{"formula": "Tl2SnCl6", "sg": "Fm-3m", "xc": "LDA", "average volume per atom [Å³/atom]": 24.1, "measured": "volume = 27.53 Å³/atom (diffraction)"}
{"formula": "RuSn2", "sg": "I4/mcm", "case": "at 5 GPa", "xc": "PET-MAD-S 1.6 (machine-learned potential)", "average volume per atom [Å³/atom]": 18.7, "measured": "RuSn2 (I4/mcm) at ambient pressure: volume = 19.37 Å³/atom (diffraction)"}